According to PET-MAD-S 1.6 (machine-learned potential), δ′-dititanium nitride (#141) (-0.8% biaxial strain in the (001) plane) has a strain energy per atom of 2.064 meV atom⁻¹ and an average in-plane normal stress (+ tensile, − compressive) of -3.342 GPa.

At the PBEsol level, tetragonal Ta3NbC4 (#139) (-0.75% uniaxial strain along [100]) shows a density of electronic states g(E) within roughly 0.2 eV on either side of the Fermi level of 0.315 states/eV per atom, a strain energy per atom of 1.664 meV atom⁻¹ and a longitudinal stress in uniaxial tension (+) or compression (−) of -6.030 GPa.

At the PBEsol level, monoclinic Sc2AlGaO6 (#8) (at 8 GPa) shows an electron band mass of 0.62 m_e.

According to PBE, orthorhombic Mg3Cd5Te8 (#38) (Amm2 order with 38% unlike pairs) has a cell volume per atom of 35.6 A^3/atom.

According to PBEsol, trigonal Na2CoNiO4 (#164) (+1.6% biaxial strain in the (0001) plane, other dimensions held) has a net magnetization of 0.13 μB/atom.

At the PBE+D3 level, 3C-silicon carbide (#216) (-1% biaxial strain in the (001) plane) (remark: without LO-TO splitting) shows a highest optical phonon frequency at Γ of 798 cm-1. In experiments on unstrained SiC (3C (zinc blende), F-43m), the highest zone-centre phonon is 797.5 cm⁻¹ (292 K, FTIR reflectance).

At the PBE level, rhombohedral CuNbO3 (#167) (-1% biaxial strain in the (0001) plane) shows a calculated smallest direct gap of 0.371 eV. In the lab, unstrained CuNbO3 (C2/m) shows a smallest direct gap of 2.09 eV (powder, diffuse reflectance).

According to LDA, tetragonal hafnium titanate (#109) (+2.25% biaxial strain in the (001) plane, other dimensions held) has an electron band mass of 1.19 m_e.

At the r2SCAN level, cubic Nb3Cu (#221) (on the lattice of Zr3Cu) shows a mean nearest-neighbor separation of 3.042 Å and an average Nb-site bond length (12 nearest neighbors) of 3.042 Å.

At the LAK level, tetragonal Sr2ZrRuO6 (#87) shows a net magnetization of 0.20 μB/atom.

At the PBE level, tetragonal tungsten trioxide (#113) (remark: doubtful) shows an electron band mass of 0.35 m_e. Experiment gives WO3 (P21/c) an electron mass of 0.9 m_e (298 K, approximate value).

According to PET-OMAD-S (machine-learned potential), WMo2N3 (Cm) has a bulk modulus K of 355 GPa.

At the LDA level, rhombohedral sodium tetrachloroindate (#166) shows a calculated band gap of 1.59 eV.

At the PBEsol level, orthorhombic TaMoN2 (#44) (-1.2% uniaxial strain along [010]) shows a cell volume per atom of 10.2 A^3/atom.

According to LDA, hexagonal K5AgS3 (#189) (+3% biaxial strain in the (0001) plane) has a strain energy per atom of 11.37 meV atom⁻¹ and an average in-plane normal stress (+ tensile, − compressive) of 1.873 GPa.

According to PET-OMAD-S (machine-learned potential), rhombohedral IGZO (#160) (-2% biaxial strain in the (0001) plane) has a cell volume per atom of 11.5 A^3/atom.

At the PBE level, monoclinic YScGaN3 (#12) shows a formation energy of -1.13 eV per atom.

According to HSE06, cubic germanium telluride (#225) has a calculated smallest direct gap of 0.448 eV.

According to PBE, GeSi2N4 (Pm) has a hole eff. mass (directional harmonic avg.) of 1.171 m_e.

At the LDA level, trigonal copper aluminum ditelluride (#156) (-0.5% biaxial strain in the (0001) plane) shows a strain energy per atom of 0.534 meV atom⁻¹ and an average in-plane normal stress (+ tensile, − compressive) of -0.610 GPa.

At the PBEsol level, trigonal In4PAs2Sb (#156) (P3m1 order with 30% unlike pairs) shows a cell volume per atom of 29.0 A^3/atom.

At the PET-MAD-S 1.6 (machine-learned potential) level, orthorhombic Mg5Cd3Se8 (#16) (remark: without LO-TO splitting) shows a highest optical phonon frequency at Γ of 318 cm-1.

At the MACE-MPA-0+D3(BJ) (machine-learned potential) level, SrSc2B2O7 (R32) shows a VRH shear modulus G of 17.57 GPa, an E_Hill of 48.79 GPa, a stiffness matrix element C11 of 103.8 GPa, a stiffness matrix element C12 of 50.00 GPa, a stiffness matrix element C13 of 51.72 GPa and a stiffness matrix element C33 of 153.3 GPa.

At the LDA level, rock-salt scandium monoselenide (remark: doubtful: it includes the strain energy of another functional's geometry) shows a formation energy of -1.73 eV per atom.

According to LDA, orthorhombic RuCoNi3Al5 (#38) (+3% uniaxial strain along [010], other dimensions held) has a density of electronic states g(E) within roughly 0.2 eV on either side of the Fermi level of 0.570 states/eV per atom, a DOS spin polarization near E_F of -2.14 % and a largest local spin magnetic moment μ_spin of 0.216 Bohr magnetons.

At the AM05 level, Sr3Hf3Al16 (C2/m) (-3% biaxial strain in the (001) plane) shows a density of electronic states g(E) within roughly 0.4 eV on either side of the Fermi level of 0.369 states/eV per atom.

At the PBEsol level, orthorhombic Hf2ZrTiO8 (#25) (+1% biaxial strain in the (001) plane) shows a hole eff. mass (directional harmonic avg.) of 2.506 m_e, a strain energy per atom of 1.209 meV atom⁻¹ and an average in-plane normal stress (+ tensile, − compressive) of 0.981 GPa.

According to PBE0, monoclinic TiSi3O8 (#12) has a calculated smallest direct gap of 4.257 eV.

According to rVV10, graphite (carbon) (#194) has an a of 2.470 Å, a unit-cell edge length c of 6.764 Å, a volumetric mass density of 2.232 g/cc, a mean nearest-neighbor separation of 1.426 Å, a shortest C–neighbor distance in the first coordination shell of 1.426 Å and a maximum first-shell C–neighbour separation r_max of 1.426 Å. As measured, C (P63/mmc) has a = 2.46, c = 6.69 Å (graphite, 293 K) and a density of 2.22 g/cm³ (graphite, 293 K).

According to PBE+D3(BJ), HfTe2 (P-3m1) (+2.4% uniaxial strain along [0001]) (remark: without LO-TO splitting) has a highest optical phonon frequency at Γ of 183 cm-1.

According to LDA, orthorhombic FeTeSe (#31) (-1% biaxial strain in the (001) plane) (remark: doubtful: the gap is so narrow that the bands may be crossed or inverted) has a calculated band gap of 0.13 eV.

At the rev-vdW-DF2 level, hexagonal MoZrTe4 (#187) shows a formation energy of -0.47 eV per atom.